DFT results

DFT-r2SCAN gives Ag2Ba2SeTeH2 [P4mm] a volume of 23.6 Å³/atom. HSE06+D3(BJ) gives Pt2ZrSSe5 [P3m1] (+0.75% uniaxial strain along [0001]) a volume of 20.4 Å³/atom. HSE06+D3(BJ) gives CuBrCl [P21/m] (remark: doubtful) a volume of 22.9 Å³/atom. DFT-PBEsol predicts that InGa3P2Bi2 [Amm2] has a volume of 26.8 Å³/atom. MACE-MPA-0 (machine-learned potential) predicts that GaAl3Sc4O12 [P-1] has a volume of 9.8 Å³/atom. r²SCAN-L gives VAu4 [I4/mmm] a volume of 17.1 Å³/atom. DFT-r2SCAN predicts that Al3Cu2 [P-3m1] has a volume of 14.5 Å³/atom. DFT-r2SCAN predicts that OsNbP [F-43m] has a volume of 16.9 Å³/atom. DFT-HSE06 predicts that Ga2CdO4 [Imma] has a volume of 11.4 Å³/atom. DFT-PBEsol predicts that zinc-blende InN (+0.8% biaxial strain in the (001) plane) has a volume of 15.5 Å³/atom. Measurements on unstrained InN (P63mc) find a volume of 15.39 Å³/atom (diffraction). DFT-r2SCAN gives V2HfB6 [P6/mmm] a volume of 8.5 Å³/atom. LAK predicts that NiRhTa [P6_3/mmc] has a volume of 14.4 Å³/atom.